Computed values

Sc6Pd2Ga3Sn in I4mm
functional: r2SCAN+D3(BJ)
ΔEf: -0.75 eV per atom

Rb4Hg2O in C2/m
functional: PBEsol
ΔEf: -0.51 eV per atom

Cs2 Rh2 S3 Se1 in Cm
functional: MACE-MPA-0 (machine-learned potential)
ΔEf: -0.65 eV per atom

K2S3 in Cmc21
functional: PBEsol
ΔEf: -0.84 eV per atom
experiment: formation enthalpy = -467.3 kJ/mol (powder, 298.15 K, National Bureau of Standards selected value from evaluated thermochemical measurements)

Ag3 Al1 Ga2 S6 in P31m
functional: PBEsol
ΔEf: -0.53 eV per atom

Al1 Ir2 Mo1 in P4/mmm
functional: PBEsol
ΔEf: -0.62 eV per atom

Mg1 Pd5 Pt1 Sc1 in I2_12_12_1
functional: LDA
remark: doubtful: it includes the strain energy of another functional's geometry
ΔEf: -0.71 eV per atom

HoNi2B2C (holmium nickel borocarbide) in I4/mmm
functional: PBEsol
ΔEf: -0.54 eV per atom

In4SeS7 in Cm
functional: rVV10
ΔEf: -0.50 eV per atom

Ga2 Ge1 Se1 in I-42d
functional: PBEsol
ΔEf: -0.27 eV per atom

Hf2 S5 Te1 Zr1 in P1
functional: r2SCAN+rVV10
remark: doubtful: it includes the strain energy of another functional's geometry
ΔEf: -1.72 eV per atom

Ta5Nb2N7 in P-6m2
functional: PBEsol
ΔEf: -1.33 eV per atom